Simulation summary

Mg2HfGeO6 [R3], R3 order with 54% unlike pairs
functional: GGA-PBEsol
V/N: 10.4 Å³/atom

BeAg2SiTe3S [P1, #1]
functional: r2SCAN meta-GGA
V/N: 25.6 Å³/atom

ScCo2C [P6_222, #180], uniaxial strain ε = +2.4% along [1-100]
functional: r2SCAN meta-GGA
V/N: 11.4 Å³/atom

Ag4CuCl5 [R3m, #160], +2.4% biaxial strain parallel to (0001)
functional: PET-MAD-S 1.6 (machine-learned potential)
V/N: 25.1 Å³/atom

PdNiAuIn [Pmmm]
functional: rev-vdW-DF2
V/N: 15.7 Å³/atom

NbW6Al [P4/mmm, #123], +2.4% biaxial strain parallel to (001)
functional: GGA-PBEsol
V/N: 16.1 Å³/atom

FePd4Ni4 [C2/m, #12], -1% biaxial strain parallel to (100)
functional: SevenNet-l3i5 (machine-learned potential)
V/N: 12.9 Å³/atom

SbN9 [R-3], at 1 GPa
functional: r2SCAN+D3(BJ)
V/N: 13.4 Å³/atom

σ-Ni2P2O7
functional: SevenNet-0 (machine-learned potential)
remark: not the ground state
V/N: 10.7 Å³/atom
measured: volume = 10.68 Å³/atom (diffraction)

F [Cmce]
functional: rVV10
V/N: 13.6 Å³/atom

HfNbF6 [Fm-3m]
functional: r2SCAN meta-GGA
remark: doubtful: a missing or small moment may come from starting with too little spin, or none
V/N: 17.7 Å³/atom

K2Li2HfTe4 [C2/m, #12]
functional: PET-OMAD-S+D3(BJ) (machine-learned potential)
V/N: 27.0 Å³/atom